Computed values

* metallic silver (Ag): GGA-PBEsol N(E) within ~0.2 eV of E_F 0.263 states/eV per atom, ⟨v_F⟩ 14.16 10⁵ m/s, modulus of rigidity (Hill average) 34.87 GPa, modulus of elasticity (Hill average) 95.34 GPa, single-crystal elastic constant C11 144.2 GPa, single-crystal elastic constant C12 107.2 GPa [measured: shear modulus = 30.3 GPa (293 K, isotropic aggregate), Young's modulus = 75.8 GPa (fcc, average), C11 = 124 GPa (fcc, 298 K), C12 = 93 GPa (cubic, single crystal, 298 K, adiabatic)]
* B2 TiRu, under biaxial strain of -0.5% in the (001) plane: PBE+rVV10L N(E) within ~0.2 eV of E_F 0.271 states/eV per atom, ⟨v_F⟩ 6.474 10⁵ m/s, Drude plasma energy ħω_p averaged over directions 4.837 eV, ab-plane unscreened plasma frequency 4.871 eV, unscreened plasma frequency along c 4.771 eV, ρ_0λ averaged over transport directions 15.03 10⁻¹⁶ Ω m²
* TaMo in Pm-3m, on the lattice of WMo: r²SCAN N(E) within ~0.2 eV of E_F 0.534 states/eV per atom, ⟨v_F⟩ 8.650 10⁵ m/s
* TaTiMo2 in P2/m, on the lattice of TaWMo2: r²SCAN N(E) within ~0.2 eV of E_F 1.119 states/eV per atom, ⟨v_F⟩ 3.893 10⁵ m/s, Drude plasma energy ħω_p averaged over directions 6.565 eV, ρ_0λ averaged over transport directions 6.238 10⁻¹⁶ Ω m²
* D022 TiAl3 in I4/mmm: LDA N(E) within ~0.2 eV of E_F 0.425 states/eV per atom, ⟨v_F⟩ 4.638 10⁵ m/s
* Heusler HfPd₂Al in Fm3̄m, cubic: r²SCAN N(E) within ~0.2 eV of E_F 0.552 states/eV per atom, ⟨v_F⟩ 4.905 10⁵ m/s
* Hg2S in Pn-3m: PW91 (remark: doubtful) N(E) within ~0.2 eV of E_F 0.708 states/eV per atom
* AlGaNAs in Pmm2, orthorhombic: AM05 N(E) within ~0.2 eV of E_F 0.160 states/eV per atom, ⟨v_F⟩ 4.505 10⁵ m/s, Drude plasma energy ħω_p averaged over directions 2.569 eV, ρ_0λ averaged over transport directions 35.99 10⁻¹⁶ Ω m²
* W₂IrCu in Pmm2, orthorhombic, using the W₂IrPt cell parameters: RPBE N(E) within ~0.2 eV of E_F 0.668 states/eV per atom, ⟨v_F⟩ 3.906 10⁵ m/s
* MgPt in P6̄m2, hexagonal: rSCAN N(E) within ~0.2 eV of E_F 0.430 states/eV per atom, ⟨v_F⟩ 8.605 10⁵ m/s
* Ti₂AlN MAX phase, under biaxial strain of +0.5% in the (0001) plane: GGA-PBE N(E) within ~0.2 eV of E_F 0.479 states/eV per atom, strain-induced change in total energy 0.562 meV atom⁻¹, mean in-plane stress (negative in compression) 1.597 GPa
* Mo₃Ag in Cmmm, orthorhombic: r²SCAN N(E) within ~0.2 eV of E_F 0.628 states/eV per atom, ⟨v_F⟩ 6.012 10⁵ m/s, modulus of rigidity (Hill average) 60.07 GPa, modulus of elasticity (Hill average) 164.5 GPa, Drude plasma energy ħω_p averaged over directions 6.561 eV, ρ_0λ averaged over transport directions 8.128 10⁻¹⁶ Ω m²
* purple plague (AuAl2) in Fm-3m: GGA-PBEsol N(E) within ~0.2 eV of E_F 0.297 states/eV per atom, ⟨v_F⟩ 11.10 10⁵ m/s, modulus of rigidity (Hill average) 41.49 GPa, modulus of elasticity (Hill average) 111.2 GPa, single-crystal elastic constant C11 153.9 GPa, single-crystal elastic constant C12 96.12 GPa
* NiRhAl₂ in P4/mmm, tetragonal: BLYP N(E) within ~0.2 eV of E_F 0.450 states/eV per atom, ⟨v_F⟩ 4.653 10⁵ m/s, Drude plasma energy ħω_p averaged over directions 5.139 eV, ab-plane unscreened plasma frequency 5.142 eV, unscreened plasma frequency along c 5.134 eV, ρ_0λ averaged over transport directions 11.16 10⁻¹⁶ Ω m²
* TaHfC₂ in P4/mmm, tetragonal, using the TaNbC₂ cell parameters: GGA-PBEsol N(E) within ~0.2 eV of E_F 0.258 states/eV per atom, ⟨v_F⟩ 8.045 10⁵ m/s, modulus of rigidity (Hill average) 249.3 GPa, modulus of elasticity (Hill average) 608.9 GPa, single-crystal elastic constant C11 675.1 GPa, single-crystal elastic constant C12 276.6 GPa [measured: unstrained TaHfC2 (alloy, Fm-3m): Young's modulus = 559.3 GPa]
* rock-salt NbC in Fm-3m, at 2.5 GPa: r²SCAN N(E) within ~0.2 eV of E_F 0.343 states/eV per atom, ⟨v_F⟩ 8.650 10⁵ m/s
* ZrMoGe₂ in R3̄m, rhombohedral, using the ZrTaGe₂ cell parameters: GGA-PBEsol N(E) within ~0.2 eV of E_F 0.685 states/eV per atom, ⟨v_F⟩ 2.987 10⁵ m/s, Drude plasma energy ħω_p averaged over directions 3.291 eV, ab-plane unscreened plasma frequency 3.660 eV, unscreened plasma frequency along c 2.386 eV, ρ_0λ averaged over transport directions 17.34 10⁻¹⁶ Ω m²
* L12 HfIr₃: GGA-PBEsol N(E) within ~0.2 eV of E_F 0.680 states/eV per atom, ⟨v_F⟩ 5.067 10⁵ m/s, Drude plasma energy ħω_p averaged over directions 6.088 eV, ρ_0λ averaged over transport directions 7.699 10⁻¹⁶ Ω m²
* beryllium (Be) in P6₃/mmc, hexagonal, at 5 GPa: GGA-PBEsol N(E) within ~0.2 eV of E_F 0.058 states/eV per atom, Drude plasma energy ħω_p averaged over directions 5.748 eV, ab-plane unscreened plasma frequency 6.165 eV, unscreened plasma frequency along c 4.806 eV, ρ_0λ averaged over transport directions 18.97 10⁻¹⁶ Ω m², basal-plane ρλ 16.85 10⁻¹⁶ Ω m²
* AgAl in P213, on the lattice of PdAl: r²SCAN N(E) within ~0.2 eV of E_F 0.231 states/eV per atom
* TaW in P4/nmm, tetragonal: WC N(E) within ~0.2 eV of E_F 0.596 states/eV per atom, ⟨v_F⟩ 7.301 10⁵ m/s
* hcp hafnium metal, [0001]–[112̄0] shear strain: +1.5%: GGA-PBEsol N(E) within ~0.2 eV of E_F 0.801 states/eV per atom, ⟨v_F⟩ 3.860 10⁵ m/s, Drude plasma energy ħω_p averaged over directions 4.250 eV, ρ_0λ averaged over transport directions 13.36 10⁻¹⁶ Ω m², strain-induced change in total energy 0.911 meV atom⁻¹, τ 0.843 GPa
* L10 PtZn in P4/mmm: GGA-PBEsol N(E) within ~0.2 eV of E_F 0.218 states/eV per atom, ⟨v_F⟩ 11.38 10⁵ m/s, modulus of rigidity (Hill average) 74.14 GPa, modulus of elasticity (Hill average) 198.4 GPa, single-crystal elastic constant C11 337.7 GPa, single-crystal elastic constant C12 114.0 GPa
* Ag₂CuSn in I4̄m2, tetragonal: GGA-PBEsol N(E) within ~0.2 eV of E_F 0.255 states/eV per atom, modulus of rigidity (Hill average) 24.22 GPa, modulus of elasticity (Hill average) 67.55 GPa, single-crystal elastic constant C11 126.9 GPa, single-crystal elastic constant C12 89.85 GPa, single-crystal elastic constant C13 99.87 GPa